Simulation summary

compound, space group, system, theory, remark, result, lab value
MgSb4O8, P-1, -, OFR2, -, directionally averaged hole effective mass (harmonic mean) 1.520 m₀, -
MgZn3TeS2Se, Amm2, -, PBEsol, -, K0 58 GPa, -
CrTiSi3C5, P3m1, +1% biaxial strain in the (0001) plane, r²SCAN, -, lowest optical-branch frequency at the BZ center (negative for an imaginary mode) 93.91 1/cm, -
YSc3In2N6, P3m1, "+4.5% biaxial strain in the (10-10) plane, other dimensions held", PET-OMat-S (machine-learned potential), without LO-TO splitting, top zone-centre optical mode 543 1/cm, -
luzonite (Cu3AsS4), -, +1% uniaxial strain along [100], r²SCAN, -, electronic DOS in a window of about ±0.2 eV centered on the Fermi energy 0.078 states/eV per atom; total energy per atom referenced to zero strain 0.351 meV atom⁻¹; stress along the uniaxial loading direction (positive for tension) 0.596 GPa, -
SrInP, P3m1, -, WC, -, lowest optical-branch frequency at the BZ center (negative for an imaginary mode) 106.1 1/cm, -
HfZr2TiN4, Pmmm, -, PBEsol, -, lowest optical-branch frequency at the BZ center (negative for an imaginary mode) 118.2 1/cm, -
TaWTi, Amm2, on the lattice of TaWMo, r²SCAN+SOC, -, electronic DOS in a window of about ±0.2 eV centered on the Fermi energy 1.051 states/eV per atom, -
Na2BaSrAs2, P-4m2, -, HISS, -, K0 30 GPa, -
Zr4Ni4AlGaSb2, I-4, -, GAM, -, V/N 18.4 Å^3/atom, -
Cd2Hg2ZnSe5, Cm, +1.5% biaxial strain in the (001) plane, r²SCAN, -, calculated E_gap 0.38 eV, -
YNiSiN, P4/nmm, on the lattice of LaNiSiN, PBEsol+DMFT, -, maximum long-time d-shell magnetic moment in the paramagnetic phase 0.074 μB; largest equal-time local magnetic moment of any d shell 0.994 μB; quasiparticle mass enhancement factor m*/mb 1.166, -
PtMn, P4/mmm, +2.25% biaxial strain in the (110) plane, PET-OMat-S (machine-learned potential), -, Γ-point frequency of the computational cell's topmost phonon branch 229.1 1/cm, -
Zr3AuZn2, P4mm, -, HSE06, -, electronic DOS in a window of about ±0.2 eV centered on the Fermi energy 0.301 states/eV per atom, -
Y2C electride, R-3m, +3% shear strain between [11-20] and [1-100], PET-OMat-S (machine-learned potential), without LO-TO splitting, top zone-centre optical mode 381 1/cm, -
MoGeSi, C2/c, on the lattice of TiGeSi, PBEsol, -, electronic DOS in a window of about ±0.2 eV centered on the Fermi energy 0.183 states/eV per atom; Drude plasma energy ħω_p averaged over directions 1.600 eV; mean ρ0 × λ over crystal directions 62.50 10⁻¹⁶ Ω m², -
InRuAs, P-62m, -, HSE06, doubtful: it includes the strain energy of another functional's geometry, formation enthalpy 0.07 eV atom⁻¹, -
AuCuIn2S4, I-4, -, HSE06, -, V/N 22.8 Å^3/atom, -
ZrAgGa2, P4/mmm, at 3 GPa, r²SCAN, -, a 4.174 Å; unit cell dimension c 3.921 Å; ρ 8.232 g/cm^3; mean nearest-neighbor separation 2.863 Å; shortest Ag–neighbor distance in the first coordination shell 2.863 Å; largest Ag–ligand distance in the first coordination shell 2.951 Å, -
Hf2ZrN, Cmmm, +1.2% uniaxial strain along [010], HSE06, -, lowest optical-branch frequency at the BZ center (negative for an imaginary mode) 108.0 1/cm, -
Al2B3As3Sb2, Imm2, at 8 GPa, PBEsol, -, lowest optical-branch frequency at the BZ center (negative for an imaginary mode) 41.15 1/cm, -
K2GeSeTe, P21/m, -, r²SCAN, -, calculated E_gap 1.02 eV, -
TaZrC, P31m, on the lattice of TaNbC, HSE06, -, calculated E_gap 0.00 eV, -
HgInNO, Pmc21, -, r²SCANh, -, V/N 16.5 Å^3/atom, -
SrMg2S3, P-3m1, on the lattice of CaMg2S3, HSE06+BSE, -, RI at 589 nm (incl. excitons) 2.481, -
As4Se4I3Br, Cm, -, MACE-MPA-0+D3(BJ) (machine-learned potential), -, formation enthalpy -0.38 eV atom⁻¹, -
GeS, R-3m, -, r²SCAN+rVV10, -, V/N 21.2 Å^3/atom, GeS (Pnma): volume = 20.48 Å³/atom (diffraction)
NiTeSe, P3m1, -, PET-OMAD-S (machine-learned potential), -, V/N 19.5 Å^3/atom, -
manganese(II) hexafluorotitanate, P-1, -, vdW-DF2, -, maximum local spin moment 4.484 μB, -
Ba2NI, R-3m, -, SG4, -, me* 0.52 m₀, -
Zr2MoCu, Fm-3m, -, r²SCAN, -, λe-ph 0.388; electron mean free path at 300 K 5.617 nm, -
Pt9MgAl2, P-3m1, -, r²SCAN, -, elastic tensor component C33 387.6 GPa; elastic tensor component C44 81.18 GPa; ν (Hill average) 0.326; polycrystalline P-wave velocity 4.556 km/s; polycrystalline shear wave velocity 2.316 km/s; θD^el 314.3 K, -